{"formula": "LaIr3", "sg": "R-3m", "measured": "band gap 0 eV (a metal, no gap)", "xc": "PBEsol", "calculated band gap Eg [eV]": 0.00}
{"formula": "SrPbCl4", "sg": "R-3m", "case": "(11-20) surface plane, 10.0 Å film", "xc": "PBEsol", "calculated Eg^dir [eV]": 4.067}
{"formula": "Ga3AlO6", "sg": "R3", "case": "point defect Ga_Al[0], 40-atom cell, from the pure elements", "xc": "PBE", "remark": "doubtful: it includes the strain energy of another functional's geometry", "formation enthalpy [eV]": 3.25}
{"formula": "HfNbCN", "sg": "R3m", "case": "neutral Nb-on-Hf antisite, 28-atom cell", "xc": "PBE", "D(E) averaged from about 0.4 eV below to about 0.4 eV above EF [states/eV per atom]": 0.309}